Simulation summary

Nb2BiInS4Se4, 2D form / DFT-HSE06 (remark: doubtful) / valence band maximum below the vacuum level 6.16 eV
MgLa2VO6 (space group R-3) / PBE+U / volume per atom 12.3 Å^3/atom
beta-GaSe (space group P63/mmc), -1% biaxial strain in the (0001) plane / PBE+D3(BJ) (remark: doubtful) / one-third of the trace of the high-frequency dielectric tensor 7.819 / directionally averaged long-wavelength refractive index 2.796 [observed: unstrained GaSe (hexagonal, P63/mmc): electronic permittivity 5.76 (along c); unstrained GaSe (phase not stated): refractive index 3 (at 514 nm)]
hexagonal FeS (space group P63/mmc) / DFT-PBE / volume per atom 12.2 Å^3/atom [observed: FeS (P-62c): volume 15.08 Å³/atom (294 K, diffraction)]
Sn4Se5S3 (space group Cm) / DFT-PBEsol / volume per atom 25.2 Å^3/atom
GaAl6N7 (space group R3m), -1% biaxial strain in the (0001) plane / SevenNet-l3i5+D3(BJ) (machine-learned potential) / E_strain 3.281 meV per atom / average in-plane stress (σxx + σyy)/2 (tensile > 0) -5.053 GPa
TaSbS5 (space group I4mm) / DFT-PBE / electronic DOS in a window of about ±0.2 eV centered on the Fermi energy 0.432 states/eV per atom
rhombohedral NbSc2BaO6 (space group R32) / DFT-PBE / density 5.006 g/cm³ / mean NN distance 2.032 Å / lattice parameter along the a axis 5.766 Å / length of lattice vector c 14.38 Å / average distance from the Nb site to its 3 nearest neighbors 1.937 Å
YGaAlN3 (space group Cm), Cm order with 29% unlike pairs / r2SCAN0 / calculated band gap Eg 4.67 eV
Pt6GaBi (space group P4/mmm) / PET-OMAD-S (machine-learned potential) / formation energy per atom -0.25 eV atom⁻¹
tetragonal BiTaSc2O8 (space group I-4), keeping the Sc2TaNbO8 lattice / r2SCAN+rVV10 / average electron effective mass 1.16 m_e
rhombohedral Cu2Ni2Co (space group R3m), (0001) in-plane biaxial strain of -1.5% / DFT-r2SCAN / lattice parameter along the a axis 2.439 Å / length of lattice vector c 31.09 Å / density 9.433 g/cm³ / mean NN distance 2.439 Å / smallest first-neighbour distance of copper 2.439 Å / maximum first-shell bond length around copper 2.550 Å
hexagonal Ba3N (space group P63/mcm), -1% [0001] uniaxial strain / PBE+D3 / volume per atom 44.4 Å^3/atom
monoclinic GeSiO4 (space group C2), keeping the SnSiO4 lattice / DFT (LDA) / average electron effective mass 0.59 m_e
hexagonal ReMo2TiTe8 (space group P-6m2), external pressure of 1 GPa / DFT (LDA) / electronic DOS in a window of about ±0.4 eV centered on the Fermi energy 0.439 states/eV per atom
rhombohedral MnCr3Si4 (space group R3) / DFT-PBE (remark: doubtful) / largest atomic spin magnetic moment 1.018 μ_B
monoclinic MnCl2 (space group C2/m) / DFT (LDA) / volume per atom 20.5 Å^3/atom
MnFe3 (space group R-3m) / PET-OMat-S (machine-learned potential) / B0 170 GPa
tetragonal ZrOS (space group P4/nmm), +0.75% biaxial strain in the (001) plane / DFT-PBEsol / harmonic mean of the directional hole effective masses 0.461 m_e
tetragonal W4TaGeSi9 (space group I4mm), (001) in-plane biaxial strain of +1% / PW91 / electronic DOS in a window of about ±0.4 eV centered on the Fermi energy 0.196 states/eV per atom
fcc Pd / DFT-PBE / volume per atom 15.4 Å^3/atom [observed: volume 14.71 Å³/atom (diffraction)]
γ-In2Se3 (space group P61) / DFT-PBEsol / volume per atom 28.7 Å^3/atom [observed: volume 28.22 Å³/atom (diffraction)]
3R-MoSSe (space group R3m), +2% [11-20] uniaxial strain / DFT (LDA) / calculated band gap Eg 0.59 eV [observed: MoSSe (P3m1): optical gap 1.78 eV (film, 1 layer, 0 K, photoluminescence of the neutral exciton)]
L12 MnZn3 (space group Pm-3m), spins ferromagnetic / DFT-PBE / electronic DOS in a window of about ±0.4 eV centered on the Fermi energy 0.557 states/eV per atom / spin polarisation near the Fermi level -28.61 % / largest atomic spin magnetic moment 2.898 μ_B [observed: MnZn3 (α): ordered moment 2.5 μB (for Mn, neutron diffraction)]